| crystal | symmetry | theory | result | experimental value |
|---|---|---|---|---|
| Zr3WMo2N6 | No. 146 | DFT-PBEsol | formation energy -1.06 eV/atom | - |
| GeCrTe3 | No. 148 | DFT-HSE06 | magnetic moment 0.60 μB/atom | saturation moment per atom = 0.6 μB (layered van der Waals honeycomb, single crystal, 2 K, isothermal magnetization) |